First-principles data

crystal, symmetry, case, functional, remark, result, observed
Pr3TaO4Cl6, P6_3/m, -, HSE06, 4f levels left out, computed least direct gap 5.17 eV, -
PrAl2Si2, P-3m1, -, PBEsol, -, volume 20.9 Å³ per atom, -
Au2PbSb, P-6m2, (10-10) surface plane, the study of adsorption in BEEF-vdW (on RPBE's structures), -, spread of the adsorption energy of COOH over BEEF-vdW's ensemble 0.17 eV; spread of the adsorption energy of COOH less that of HCOO over BEEF-vdW's ensemble 0.28 eV; spread of the adsorption energy of HCOO over BEEF-vdW's ensemble 0.33 eV, -
NaMgN, P4/nmm, -, r2SCAN, -, shear modulus 31 GPa; Young's modulus 82 GPa, -
Cr3C2 (chrome carbide), Cmcm, no spin, r2SCAN+rVV10, -, volume 8.8 Å³ per atom, Cr3C2 (Pnma): volume 9.02 Å³/atom (diffraction)
SrSnS3, Pnma, -, "r2SCAN, averaged at 300 K, over all directions", -, mean hole mass 1.02 mₑ, -
ZnCN2 (zinc cyanamide), I-42d, -, r2SCAN, -, bulk modulus 77 GPa, -
CuSe2 (copper diselenide), Pa-3, -, "r2SCAN+rVV10, harmonic", -, "lowest optical phonon at Γ (negative if imaginary) by r2SCAN 84 cm⁻¹; highest phonon at Γ without the LO shift by r2SCAN 270 cm⁻¹; lowest phonon among the waves that double the cell (negative if imaginary) by r2SCAN 56 cm⁻¹; most imaginary phonon (negative, or 0 if there is none) by r2SCAN 0 cm⁻¹; top of the phonon spectrum by r2SCAN 270 cm⁻¹; mean phonon frequency by r2SCAN 134 cm⁻¹", -